First-principles data

r²SCANh predicts that Cd₂Mg₂STe₃ (Pmm2) has a calculated band gap of 2.26 eV.
DFT-r2SCAN gives In₂SnGeTe₄ (P2/m) (remark: without LO-TO splitting) an ω_max(Γ) of 134 cm⁻¹.
DFT-PBEsol gives BaSr₂Tl₄O₉ (R32) (remark: doubtful: the cell is unstable against strain in DFT) an elastic constant C11 of 150.3 GPa, an elastic constant C12 of 92.98 GPa, an elastic constant C13 of 65.38 GPa, an elastic constant C33 of 178.6 GPa and an elastic constant C44 of -30.70 GPa.
DFT (LDA) gives CaMg₂Hg₂ (I4/mmm) (on the lattice of CaMg2Au2) a min. optical phonon freq. at Γ (imag. as negative) of 70.15 cm⁻¹.
vdW-DF predicts that ZrSSe (P3m1) (+3% biaxial strain in the (0001) plane, other dimensions held) has an E_strain of 18.82 meV atom⁻¹ and an average in-plane normal stress (+ tensile, − compressive) of 3.481 GPa.
DFT-r2SCAN gives YZrCu₂In₂ (P6̄m2) a density ρ of 7.281 g/cm3, a nearest-neighbor distance averaged over all atoms of 2.729 Å, a unit-cell parameter a of 4.464 Å, a unit-cell parameter c of 7.096 Å and an average In-site bond length (3 nearest neighbors) of 2.620 Å.
HISS predicts that NiCoS₂ (P4̄m2) has a calculated band gap of 0.00 eV.
DFT-HSE06 gives Mg₂CdHgTe₄ (P3m1) (+2% biaxial strain in the (0001) plane) (remark: without LO-TO splitting) an ω_max(Γ) of 258 cm⁻¹.
DFT (LDA) predicts that Pt₃Rh (Pm3̄m) (remark: without LO-TO splitting) has an ω_max(Γ) of 218 cm⁻¹.
DFT-r2SCAN predicts that Mo₃Bi (Pm3̄n) has a formation enthalpy of 0.53 eV/atom.
SevenNet-l3i5 (machine-learned potential) predicts that LaPdCuZn (R3m) (remark: without LO-TO splitting) has an ω_max(Γ) of 200 cm⁻¹.
DFT-PBEsol gives Cr₃Si (Pm3̄n) a mean atomic volume of 11.1 Å³/atom. Experiment gives it a volume of 11.81 Å³/atom (diffraction).